1. LiBC (lithium borocarbide) (P6_3/mmc): r2SCAN+rVV10 mean atomic volume 7.5 Å³/atom
2. Y5I (P-3m1): r2SCAN net spin moment 0.16 Bohr magnetons per atom
3. hexagonal close-packed lead: r2SCAN mean atomic volume 30.9 Å³/atom [lab value: volume = 29.31 Å³/atom (diffraction)]
4. Sr2ZnN2 (I4/mmm): r2SCAN+rVV10 ρ_calc 4.76 g/cm³, formation energy with respect to competing phases -149 meV atom⁻¹, energy of cohesion 3.80 eV/atom
5. costibite (cobalt antimony sulfide): r2SCAN+rVV10 net spin moment 0.00 Bohr magnetons per atom
6. PtLi2Sb(331) slab (F-43m): r2SCAN surface energy per unit area 0.73 J/m2
7. WTeO6 (R-3): r2SCAN+D4 ρ_calc 7.07 g/cm³, formation energy with respect to competing phases 21 meV atom⁻¹
8. ScCsF3 (R-3m): r2SCAN+rVV10 enthalpy of formation -3.40 eV/atom
9. GaSb, doped with 10^20.56 cm⁻³ Be, grown at 700 °C with anion share 0.9: r2SCAN acceptor ionization energy 0.00997 eV, log₁₀ of the solubility C_sol in cm⁻³ 20.64
10. ThCBr (C2/m): r2SCAN+D4 net spin moment 0.00 Bohr magnetons per atom
11. hBN with C on B(0,0) B(1,-1) B(1,0) N(0,-1) N(1,-1) N(1,1) at (+1, 0)% strain: r2SCAN Berry phase and orbital centroids change in permanent dipole moment Δμ 16.4 D
12. Al3Be2As3I4 (C222_1): r2SCAN+rVV10 mean atomic volume 27.2 Å³/atom
13. SiO2: α-quartz with 2 C, 1 O and 2 H added, structure aa57a2: PBEsol E − E_start -8.03 eV
14. CeLa(001) slab (P4/nmm): PBE surface energy per unit area 0.63 J/m2
15. ScAg2In (Fm-3m), (110) surface: r2SCAN+rVV10 work function 4.22 eV
16. N-(trimethylgermyl)dimethylamine at a process temperature of 150 °C: B3LYP-D3(BJ) saddle energies with OrbMol vibrations in transition-state theory and a hole-coating simulation log10 of the exposure required to coat the hole, in Pa·s 3.39